At the HSE06 hybrid DFT level, CdO (space group Fm-3m) (+1% biaxial strain in the (001) plane) shows a volume of 13 Å³ per atom. In experiments on unstrained CdO (Fm-3m), the volume is 12.94 Å³/atom (diffraction).

At the PET-MAD-S 1.6 (machine-learned potential) level, MnPdN2 (space group I-42d) shows a volume of 11 Å³ per atom.